Simulation summary

According to r²SCAN, zircon-type YAsO4 in I4_1/amd, no. 141 has a formation energy from the elements of -2.6 eV atom⁻¹. At the r²SCAN+U level, MoFeLi3O5 in P2_1, no. 4 shows a formation energy from the elements of -2.0 eV atom⁻¹. At the r²SCAN+D4 level, YH2Cl in R-3m, no. 166 shows a density of 3.63 g/cm3 and a ΔE vs. competing phases of -19 meV/atom. At the HSE06 level, Zn2CaN2 in P-3m1, no. 164 shows a calculated band gap of 1.9 eV. In the lab, it shows a band gap of 1.9 eV (crystalline Zn2CaN2, powder, 300 K, optical absorption). According to r²SCAN+D4, B3O3F3 in R3, no. 146 has a density of 1.92 g/cm3. According to PBEsol, harmonic, NaHSO4 in P1 has a lowest Γ-point optical phonon frequency (PBEsol, negative if imaginary) of 75 1/cm, a GGA-PBEsol frequency of the top Gamma-point phonon excluding the LO shift of 2545 1/cm, a PBEsol-calculated frequency of the lowest-lying cell-doubling phonon (negative for an unstable mode) of -28 1/cm, a PBEsol minimum phonon frequency ω_min (negative if imaginary, otherwise set to 0) of -28 1/cm and an ω_max (PBEsol phonons) of 2719 1/cm. At the r²SCAN+U level, KLaFe4O8 in P-31m shows an average volume per atom of 15 Å³/atom. At the HSE06 level, W2LuCsO8 in P-3m1, no. 164 shows a formation energy from the elements of -2.6 eV atom⁻¹. At the r²SCAN level, CuSi2P3 in Imm2 shows a density of 3.30 g/cm3, a ΔE vs. competing phases of -95 meV/atom, a cohesive energy (E_coh) of 4.17 eV atom⁻¹ and a DOS at the Fermi level of 0.05 per eV per atom. At the r²SCAN level, SnCu2BaSe4 in Ama2, no. 40 shows a r2SCAN-calculated ε_inf of 8.56. At the r²SCAN+rVV10 level, NaGaS2 in I-42d shows a formation energy from the elements of -1.1 eV atom⁻¹. According to r²SCAN, Ca2Y2BeN4 in C2/m has a formation energy from the elements of -1.5 eV atom⁻¹. At the HSE06 level, AlLi3SiO5 in P2_1, no. 4 shows a calculated band gap of 6.9 eV. At the r²SCAN level, Tl4Mg3Gd in P4/mmm, no. 123 shows an average volume per atom of 25 Å³/atom. According to r²SCAN, RuNd2LiO6 in P2_1/c, no. 14 has a spin polarisation of the current along its most favourable direction of 0.0 %, a max. AM spin splitting of 0.00 eV, a mean altermagnetic band splitting of 0.000 eV and a stabilization energy of the best altermagnetic state over the best non-altermagnetic state of -0.6 meV per magnetic atom. At the r²SCAN+rVV10 level, RbCs3O2 in R-3m, no. 166 shows a density of 4.60 g/cm3, a ΔE vs. competing phases of 16 meV/atom and a cohesive energy (E_coh) of 2.64 eV atom⁻¹.